Formula; Space group; System; Method; Remark; Mean atomic volume [A^3/atom]; measured
Pb3SnS2Se2; Pmm2; -; optB86b-vdW; -; 27.2; -
chalcopyrite copper aluminium disulphide; -; (110) in-plane biaxial strain of -2%; PBEsol; -; 17.7; unstrained CuAlS2 (I-42d): volume = 18.57 Å³/atom (diffraction)
Magnéli phase V8O15; -; +0.75% uniaxial deformation along [010]; SevenNet-l3i5 (machine-learned potential); -; 10.6; unstrained V8O15 (P-1): volume = 9.90 Å³/atom (diffraction)
W2Ru5Ni; Amm2; -; HSE06; -; 13.5; -
C6H2Ga2Cl2O4; P-1; +1.6% uniaxial deformation along [100]; r2SCAN+D3(BJ); -; 12.9; -
VMo3B4; Pm; -; PBEsol; -; 9.9; -
CaRuC; P4/nmm; external pressure of 1.5 GPa; PET-OMat-S (machine-learned potential); -; 18.4; -
KZrCl3; P6_3/mmc; -; PET-OMat-S (machine-learned potential); -; 27.9; -
GeBi2Te4; I-4m2; -; PBEsol; -; 32.3; GeBi2Te4 (R-3m): volume = 29.61 Å³/atom (diffraction)
CrPt9Ag2; P4/mmm; -; r2SCAN; doubtful; 15.4; -
Lu4CuIn3; P4/mmm; -; r2SCAN; -; 23.3; -
AlGaN2; P3m1; +1.2% uniaxial deformation along [11-20]; PBEsol; -; 11.0; -
C6H14AgN4O12; P-1; +1% biaxial strain in the (001) plane; r2SCAN+D3(BJ); -; 9.2; -
1T-SiTe2; P-3m1; -; BEEF-vdW; -; 29.4; -
ZrFeRh4; F-43m; -; PBEsol; -; 15.2; -
Ga2TeS; P3m1; P3m1-ordered, unlike-pair fraction 17%; PET-OMAD-S+D3(BJ) (machine-learned potential); -; 24.0; -
Cs3MoO3Cl3; R3; -; r2SCAN; -; 28.3; -
NbWMoSe6; Cm; -; r2SCAN+D3(BJ); -; 20.8; -
LaIrH6; R-3m; -; r2SCAN; -; 9.4; -
V2CSb; P6_3/mmc; (0001) in-plane biaxial strain of +1.5%; PET-MAD-S 1.6 (machine-learned potential); -; 13.7; -
MnGeO3; Cmcm; -; r2SCAN; not the ground state; 9.7; MnGeO3 (Pbca): volume = 12.07 Å³/atom (diffraction)
MgGaAlSe2TeS; P1; P1 order with 67% unlike pairs; HSE06; -; 26.5; -
Ir6Al5Si; Cmmm; -; PBEsol; -; 13.3; -
Fr2CuBr5; P4/mmm; -; mBEEF; -; 41.4; -
GeSi7C2; Imm2; external pressure of 1.5 GPa; PBEsol; -; 15.3; -
Li2Ga2Se3Te; C2; -; HSE06; -; 24.9; -
hexagonal chromium disilicide; -; -1% uniaxial deformation along [11-20]; PET-MAD-S 1.6 (machine-learned potential); -; 11.6; unstrained CrSi2 (P6422): volume = 12.02 Å³/atom (diffraction)
TiMo2Si2C5; P3m1; -; OFR2; -; 11.8; -
CdGeCl6; R-3; -; optB88-vdW; -; 23.4; -
Sb2PTe3; Cm; +1% uniaxial deformation along [001]; SevenNet-0+D3(BJ) (machine-learned potential); doubtful: the cells may differ in a second way, such as a distortion that only some of them made, so their differences needn't come from the stated change; 28.7; -
ScAl2SiNO; R-3m; -; PBEsol; -; 13.4; -
NaBaVF6; P312; -; r2SCAN; -; 16.3; -